Ti4Co3 (R-3, #148) / r2SCAN / average volume per atom 13.9 Å^3/atom
ScMg2Co9 (R-3m, #166) / r2SCAN / average volume per atom 13.1 Å^3/atom
Zn2PdF6 (P-31m, #162) / r2SCAN / average volume per atom 12.2 Å^3/atom
C13H10O4 (P-1) / r2SCAN+rVV10 / average volume per atom 9.3 Å^3/atom
Sr2BiCuO6 (C2/m, #12) / r2SCAN / average volume per atom 14.2 Å^3/atom
KMnNpTe3 (P21/m, #11) / r2SCAN+rVV10 / average volume per atom 35.3 Å^3/atom
NdYBr5 (P21/m, #11) / r2SCAN+rVV10 / average volume per atom 29.6 Å^3/atom
CsAuPaS3 (Cmcm, #63) / r2SCAN+rVV10 / average volume per atom 27.5 Å^3/atom
HgAsP (P-1) / r2SCAN+rVV10 / average volume per atom 22.6 Å^3/atom
Cs2PdIrO4 (Amm2, #38) / r2SCAN / average volume per atom 24.5 Å^3/atom
Ca3Ni2Sn7 (Cmmm) / r2SCAN / average volume per atom 24.1 Å^3/atom
Rb3Tm3NpS8 (R-3m, #166) / r2SCAN+rVV10 / average volume per atom 27.9 Å^3/atom
Ag3Au3Zn2 (Cmcm, #63) / r2SCAN / average volume per atom 17.5 Å^3/atom
Ba3AgF7 (Cmcm) / r2SCAN / average volume per atom 17.7 Å^3/atom
K4SnS4 (P42/nmc, #137) / r2SCAN+rVV10 / average volume per atom 30.4 Å^3/atom
YCo4Al (P-6m2, #187) / r2SCAN / average volume per atom 14.2 Å^3/atom
LaY2SnN (P4/mmm, #123) / r2SCAN / average volume per atom 23.7 Å^3/atom
TiV (Pm, #6) / r2SCAN / average volume per atom 15.9 Å^3/atom
AgSb2 (P21/c, #14) / r2SCAN+rVV10 / average volume per atom 29.2 Å^3/atom
Li2LaPrO2Te2 (P4mm, #99) / r2SCAN / average volume per atom 21.5 Å^3/atom
PbAl2O5 (Cmcm, #63) / r2SCAN / average volume per atom 11.6 Å^3/atom
Sc4SiC2Bi (P-6m2) / r2SCAN / average volume per atom 17.6 Å^3/atom
Sr2LaTe3 (P-3m1) / r2SCAN+rVV10 / average volume per atom 35.6 Å^3/atom
CaRh2Ge2 (I4/mmm, #139) / r2SCAN / average volume per atom 17.9 Å^3/atom
Ni8Pt2Cu (C2/m, #12) / r2SCAN / average volume per atom 11.6 Å^3/atom
CrSn2F11 (Iba2, #45) / r2SCAN+U / average volume per atom 11.8 Å^3/atom
MoPt2 (Cmcm, #63) / r2SCAN / average volume per atom 15.1 Å^3/atom [measured: MoPt2 (Immm): volume 15.06 Å³/atom (diffraction)]
HfPd4Pt3 (Immm) / r2SCAN / average volume per atom 15.6 Å^3/atom
RbMgMnBr5 (C2/c, #15) / r2SCAN+U+rVV10 / average volume per atom 31.6 Å^3/atom
YCuGa3 (I4mm) / r2SCAN / average volume per atom 17.6 Å^3/atom
Tb4SiBr6 (Pbam, #55) / r2SCAN+rVV10 / average volume per atom 33.3 Å^3/atom [measured: volume 33.25 Å³/atom (293 K, diffraction)]
Mg(NH3)2Cl2 (Imma) / r2SCAN+rVV10 / average volume per atom 11.0 Å^3/atom